Q: What does HSE06@PBE give for the (010) surface of wolframite InTaO4 (P2/c) (11.6 Å film)?
A: The theoretical direct band gap is 4.874 eV.

Q: What does HSE06@PBE give for a two-dimensional (2D) nanosheet of BiSbGa₂Te₆ (Pm, #6) (N = 2 layers)?
A: The theoretical direct band gap is 0.709 eV.

Q: What does HSE06 give for MoTe₄Br (P1̄, #2)?
A: The theoretical direct band gap is 1.247 eV.

Task: estimate the HSE06@PBE result for the (111) surface of fluorite CdF2 (Fm-3m) (9.5 Å film).
Answer: theoretical direct band gap 5.399 eV
When bulk CdF2 (Fm-3m) is measured, the smallest direct gap is 8.7 eV.

Q: What does PBEsol give for ScZnInO4 (R3m)?
A: The theoretical direct band gap is 1.826 eV.

Task: estimate the PBE result for ordered Sc₀.₅In₀.₅N (C2/m, #12).
Answer: theoretical direct band gap 1.193 eV

Task: estimate the PBE+D3 result for cubic AlAs.
Answer: theoretical direct band gap 1.934 eV
In experiments on it, the smallest direct gap is 3.1 eV (0 K, at zone centre).

Q: What does LDA give for a two-dimensional (2D) nanosheet of Sn₃S₂Se₄ (Cm, #8) (N = 2 layers)?
A: The theoretical direct band gap is 0.615 eV.

Task: estimate the PBEsol result for K₃AuGe₄(100) surface (Pmmn, #59) (6.6 Å thick film).
Answer: theoretical direct band gap 0.875 eV

Q: What does HSE06@PBE give for LiGaS₂ (I4̄2d, #122)?
A: The theoretical direct band gap is 3.843 eV.
As measured, LiGaS2 (Pna21) has a band gap of 3.93 eV (300 K, optical absorption).

Q: What does r²SCAN give for BeCdHgSe₃(112̄0) surface (P3m1, #156) (8.1 Å thick film)?
A: The theoretical direct band gap is 1.691 eV.

Q: What does r²SCAN give for ordered Hf₀.₅Ti₀.₅O₂(100) surface (Pmma, #51) (5.8 Å thick film)?
A: The theoretical direct band gap is 2.998 eV.

Task: estimate the PBE+D3 result for BaCO₃(001) surface (Pnma, #62) (13.3 Å thick film).
Answer: theoretical direct band gap 3.639 eV

Task: estimate the HSE06@PBE result for the (010) surface of SiGe (Imm2) (7.9 Å film, hydrogen-capped).
Answer: theoretical direct band gap 1.802 eV

Task: estimate the PBEsol result for a (100) film of HfO2 (about 12 Å thick, with S for the outermost O).
Answer: theoretical direct band gap 1.492 eV

Q: What does HSE06@PBE give for B1 CaSe(001) surface (14.7 Å thick film)?
A: The theoretical direct band gap is 3.204 eV.
Measurements on bulk CaSe (Fm-3m) find a smallest direct gap of 4.9 eV (at an unstated temperature).